Computed values

Compound, Space group, Case, expt., Theory, Volume [Å³/atom]
CoTiNiAl, Pmmm, -, -, EAM (force field), 13.9
IrPt, R-3m, +3% biaxial strain in the (10-10) plane, -, MACE-MPA-0 (machine-learned potential), 15.4
zincblende GaAs, -, +1.5% uniaxial strain parallel to [110], unstrained GaAs (F-43m): volume = 22.59 Å³/atom (diffraction), DFT (PBE), 23.9
GeZn2O3, Cm, -, -, DFT (PBEsol), 12.5